TiTaNb2Co4 [Amm2], -0.8% uniaxial strain along [001] / PBEsol / volume: 13.3 Å³ per atom
Ga6PAs5 [P3m1] / PBEsol / bulk modulus: 72 GPa
beta-tin Si [I41/amd], +2% biaxial strain in the (001) plane / PBE / volume: 15.7 Å³ per atom [lab value: unstrained Si (Fd-3m): volume = 20.02 Å³/atom (298 K, diffraction)]
Co2NiSi6 [P-3m1], -1.5% biaxial strain in the (0001) plane / WC / density of states within about 0.2 eV of the Fermi level: 0.214 states/eV per atom
BaRh2 [Fd-3m] / PBEsol / bulk modulus: 115 GPa
HfNbC2 [P4/mmm] / PBEsol / density: 10.57 g/cm³ / mean distance to the nearest neighbour: 2.260 Å / lattice constant a: 3.204 Å / lattice constant c: 4.520 Å / mean distance from the Nb site to its 6 nearest neighbours: 2.264 Å
ordered WS1.5Se0.5, 2D sheet, -0.5% uniaxial strain in its plane, at right angles to a shortest lattice vector / PBEsol / transverse strain in the plane: 0.099 %
TaCu [P-6m2] / BLYP / energy of formation: 0.22 eV per atom
Ga3Al3AsP5 [P1], at 1.5 GPa / GFN1-xTB (tight binding) / volume: 21.5 Å³ per atom
MgO [P42/mnm], +2% uniaxial strain along [001], other dimensions held / SevenNet-l3i5+D3(BJ) (machine-learned potential) / energy relative to the unstrained cell: 3.111 meV/atom / uniaxial stress, positive in tension: 3.957 GPa
ordered Cd0.75Zn0.25Se [P21], +1.5% uniaxial strain along [001], other dimensions held / r2SCAN / mean electron mass: 0.10 electron masses
Ni2Cu2N [P4/mmm] / SevenNet-0 (machine-learned potential) / elastic constant C44: 37.12 GPa
SrPbHf2O6 [P4/mmm] / PW91 / energy of formation: -3.07 eV per atom
CeZr [R-3m], +0.5% biaxial strain in the (0001) plane / PBEsol / lattice constant a: 3.223 Å / lattice constant c: 16.04 Å / density: 7.983 g/cm³ / mean distance to the nearest neighbour: 3.223 Å / shortest distance from Ce to its first shell of neighbours: 3.223 Å / longest distance from Ce to its first shell of neighbours: 3.258 Å
CaPb2Zr3O9 [Amm2], -2% uniaxial strain along [010] / MACE-MPA-0 (machine-learned potential) / energy relative to the unstrained cell: 3.235 meV/atom / uniaxial stress, positive in tension: -3.414 GPa
Pt2CoNi2Al5 [C2/m] / PBEsol / density of states within about 0.2 eV of the Fermi level: 0.420 states/eV per atom